First-principles data

MgHg3S4 (space group R3m), +1.6% biaxial strain in the (0001) plane by hybrid DFT (HSE06) => unit cell dimension a 4.219 Å, cell length c 39.95 Å, ρ_calc 6.101 g/cc, avg. NN distance rNN 2.537 Å, shortest Mg–neighbor distance in the first coordination shell 2.454 Å, largest Mg–ligand distance in the first coordination shell 2.519 Å
AuCl3 (space group P21/c) by rev-vdW-DF2 => atomic volume 26.3 Å3/atom; vs observed: volume 26.81 Å³/atom (diffraction)
Hf2Ti2SSe7 (space group No. 156) by DFT (LDA) (remark: doubtful: it includes the strain energy of another functional's geometry) => formation energy -1.26 eV/atom
KAg3CdC6N6 (space group No. 149) by DFT (r2SCAN) => unit cell dimension a 6.763 Å, cell length c 8.485 Å, ρ_calc 3.119 g/cc, avg. NN distance rNN 1.487 Å, shortest N–neighbor distance in the first coordination shell 1.165 Å, largest N–ligand distance in the first coordination shell 1.165 Å
TiS3 (space group P21/m), +1.5% shear strain between [010] and [001] by SCAN+rVV10 => electron effective mass m* 0.86 mₑ
Hf2Zr2CrN5 (space group No. 71), ferromagnetic by DFT (LDA) (remark: doubtful: it includes the strain energy of another functional's geometry) => formation energy -1.78 eV/atom
Lu3CuGeS7 (space group No. 173) by MACE-MPA-0+D3(BJ) (machine-learned potential) => atomic volume 19.0 Å3/atom
LaNi4In (space group No. 65) by DFT (PBEsol) => formation energy -0.32 eV/atom
Cs2ZnCdAs2 (space group P-4m2) by PET-OMat-S (machine-learned potential) => formation energy -0.39 eV/atom
YReFe4 (space group No. 216) by DFT (PBEsol) => magnetization M 1.23 Bohr magnetons per atom
Ta2Nb2CN3 (space group No. 8), [100] axis strained uniaxially by -1% by DFT (PBEsol) => density of states within about 0.2 eV of the Fermi energy 0.311 states/eV per atom, ΔE vs. the undeformed cell 1.867 meV per atom, σ (uniaxial, tension positive) -5.546 GPa
V4O9 (space group No. 62) by DFT (r2SCAN) => unit cell dimension a 17.47 Å, b 3.620 Å, cell length c 9.516 Å, ρ_calc 3.837 g/cc, avg. NN distance rNN 1.734 Å, shortest O–neighbor distance in the first coordination shell 1.640 Å; vs observed: a = 17.926, b = 3.631, c = 9.396 Å (diffraction, on the paper's own axes), density 3.77 g/cm³ (orthorhombic, X-ray density)
CdHfN2 (space group No. 141) by DFT (PBEsol) => atomic volume 12.5 Å3/atom
PbHg4S5 (space group No. 139) by DFT (r2SCAN) => atomic volume 22.2 Å3/atom
NbMoN2 (space group No. 187) by DFT (LDA) (remark: doubtful: it includes the strain energy of another functional's geometry) => formation energy -1.13 eV/atom
Pb3CdS2Se2 (space group No. 160), (11-20) plane strained biaxially by -0.75% by TASK (remark: doubtful) => electron effective mass m* 0.27 mₑ
Zr4PbC2Se (space group No. 187), lattice fixed to that of Zr4SnC2Se by DFT (r2SCAN) => avg. NN distance rNN 2.479 Å, ⟨dNN⟩ (Pb site, 12-fold coordination) 3.291 Å
HfCuSi (space group P63/mmc) by DFT (PBEsol) => density of states within about 0.2 eV of the Fermi energy 0.345 states/eV per atom
InGa2BSb4 (space group No. 160) by DFT (r2SCAN) => formation energy 0.07 eV/atom
Mn3Se4 (space group No. 176), alternating spin-up and spin-down (0001) planes by DFT (r2SCAN) => magnetization M 0.00 Bohr magnetons per atom
Pb4SnSe2Te3 (space group No. 166), (0001) plane strained biaxially by +0.75% by DFT (r2SCAN) => theoretical electronic band gap 0.53 eV
CoCuAuNi2 (space group P4mm), +1.6% biaxial strain in the (001) plane, other dimensions held by hybrid DFT (HSE06) (remark: doubtful: the cell isn't fully relaxed) => magnetization M 0.76 Bohr magnetons per atom
Cu10AlPt (space group No. 189) by SCAN+rVV10 => reflectivity R(λ = 589 nm) 68.95 %, extinction coefficient at 589 nm 3.943, index of refraction at 193 nm 1.283, extinction coefficient at 193 nm 1.752
InN by vdW-DF3-opt1 => atomic volume 15.6 Å3/atom; vs observed: volume 15.39 Å³/atom (diffraction)
Sc4AsSe4 (space group C2/m) by DFT (PBEsol) (remark: without LO-TO splitting) => maximum zone-center phonon frequency (no LO-TO splitting) 271 cm^-1
ZrSeS4 (space group P2/m) by HSE06+D3 => atomic volume 22.5 Å3/atom
Ti2GaC MAX phase (space group P63/mmc), +3% biaxial strain in the (11-20) plane by DFT (r2SCAN) => density of states within about 0.2 eV of the Fermi energy 0.330 states/eV per atom, ΔE vs. the undeformed cell 24.30 meV per atom, mean in-plane stress σ∥ (positive = tensile) 9.214 GPa
Li2O (space group Pnma) by hybrid DFT (HSE06) => theoretical electronic band gap 7.54 eV; vs observed: Li2O (Fm-3m): band gap 8.0 eV (single crystal)
Hf5TaVC3 (space group No. 156), pressurized to 4.5 GPa by DFT (r2SCAN) => magnetization M 0.18 Bohr magnetons per atom
YScTe (space group No. 129) by DFT (PBEsol) => lowest zone-center optical phonon frequency (negative if imaginary) 84.45 cm^-1
Y2Hf3N4 (space group No. 164) by DFT (PBEsol) => density of states within about 0.2 eV of the Fermi energy 0.320 states/eV per atom
SnS2 (space group P63/mmc) by HSE06+D3(BJ) => theoretical minimum direct band gap 1.150 eV; vs observed: SnS2 (P-3m1): smallest direct gap 2.88 eV (optical measurement)